Formula  Symmetry  Case  Theory  Remark  Result  observed
FeRh4AuGa2  P4/mmm  -  r²SCAN  -  DOS near E_F (about ±0.2 eV) 0.485 states/eV per atom; electron spin polarization in an energy window around E_F -49.73 %; max. atomic spin moment m_s 3.398 Bohr magnetons  -
Hf4O  #221  -  r²SCAN+rVV10  -  DOS near E_F (about ±0.2 eV) 0.639 states/eV per atom  -
TiRu5Al4  #123  under 5 GPa pressure  PBEsol  -  mean atomic volume 13.1 A^3/atom  -
Au2CdSiTe4  #121  -  PBEsol+D3(BJ)  -  enthalpy of formation 0.15 eV atom⁻¹  -
ordered SrHf0.5Ti0.5O3  #123  under 10 GPa pressure  HSE06  -  onset energy of strong light absorption (abs. coeff. 10/μm) 4.911 eV; optical reflectance for 589 nm light 12.12 %; RI at 589 nm 2.068; optical constant k at λ = 589 nm 0.000; RI at 193 nm 1.949; optical constant k at λ = 193 nm 0.836  -
Sr2MnO3  #15  (001) biaxial strain, ε = +1%  r²SCAN  not the ground state  max. atomic spin moment m_s 4.283 Bohr magnetons; strain energy 1.202 meV/atom; average in-plane stress (σ_xx + σ_yy)/2 (tensile > 0) 1.367 GPa  -
ZnY2GeN4  #121  -  HSE06  -  mean atomic volume 14.7 A^3/atom  -
RuCoNiCu2Al5  #38  -  rMS-RPBEl  -  DOS near E_F (about ±0.2 eV) 0.268 states/eV per atom; electron spin polarization in an energy window around E_F 8.75 %; max. atomic spin moment m_s 0.587 Bohr magnetons  -
Au3AsTe3  R3m  on the lattice of Tl3AsTe3  HSEsol  -  calculated band gap E_g 0.00 eV  -
lead metaniobate  #51  -  AM05  -  calculated band gap E_g 1.73 eV  -
B8 magnesium telluride  -  uniaxial strain ∥ [11-20]: -1%  HSE06  -  unit-cell edge length c 6.839 angstrom; calculated density 4.870 g/cc; average distance from each atom to its closest neighbor 2.953 angstrom; shortest bond length from Te to its first coordination sphere 2.953 angstrom; d_max from Te to its first coordination shell 2.970 angstrom; strain averaged over the two transverse directions 0.238 %  unstrained MgTe (hexagonal, P63mc): density = 3.86 g/cm³
Hf2N2Se  #194  (0001) biaxial strain, ε = -0.8%  PBEsol  -  m_e* 0.41 m_e  -
Pb3SiC6  #160  -  vdW-DF  doubtful: it includes the strain energy of another functional's geometry  enthalpy of formation 1.51 eV atom⁻¹  -
Li4NiN2  Immm  -  PBEsol  not the ground state; doubtful: two programs disagree under PBEsol  max. atomic spin moment m_s 0.977 Bohr magnetons  -
Heusler NbCo2Al  Fm-3m  at 2 GPa  PBEsol+DMFT  -  maximum dynamically screened moment of a d shell in the paramagnetic state 0.528 Bohr magnetons; largest instantaneous d-shell moment m_inst 1.704 Bohr magnetons; mass enhancement factor 1.966  -
niobium monoxide  #221  applied [001]–[110] shear of +4.5%  r²SCAN  -  DOS near E_F (about ±0.2 eV) 0.350 states/eV per atom; strain energy 9.419 meV/atom; stress in shear 5.380 GPa  -
wurtzite germanium carbide  #186  (0001) biaxial strain, ε = -2.25%  PET-OMat-S (machine-learned potential)  -  strain energy 17.96 meV/atom; average in-plane stress (σ_xx + σ_yy)/2 (tensile > 0) -10.99 GPa  -
hexagonal calcium hydride  -  relaxed from Cmcm  OFR2  -  mean atomic volume 10.8 A^3/atom  CaH2 (Pnma): volume = 12.25 Å³/atom (150 K, diffraction)
CoPdAu2In  #156  uniaxial strain ∥ [0001]: -1%  HISS  -  DOS near E_F (about ±0.4 eV) 0.316 states/eV per atom; max. atomic spin moment m_s 2.058 Bohr magnetons; strain energy 0.976 meV/atom; axial stress under uniaxial loading (tensile positive) -1.726 GPa  -
Y4GeBiSe2  #74  under 1.5 GPa pressure  r²SCAN  -  calculated band gap E_g 0.00 eV  -
ZrVS2Se2  #187  -  rVV10  -  compression modulus 42 GPa  -
PtSeTe  C2/m  -  rVV10  -  unit-cell edge length a 12.67 angstrom; b-axis lattice constant 3.977 angstrom; unit-cell edge length c 6.861 angstrom; calculated density 9.057 g/cc; average distance from each atom to its closest neighbor 2.637 angstrom; ∠(a, c) of the conventional cell 121.6 deg  -
ordered Sn0.2Ge0.8Te  #8  uniaxial strain ∥ [100]: +1%  CHGNet 0.3.0 (machine-learned potential)  doubtful  strain energy 0.159 meV/atom; axial stress under uniaxial loading (tensile positive) 0.071 GPa  -
UCo2Ge2  #139  -  rVV10  -  calculated band gap E_g 0.00 eV  band gap = 0 eV (LT, ThCr2Si2 type, a metal, no gap)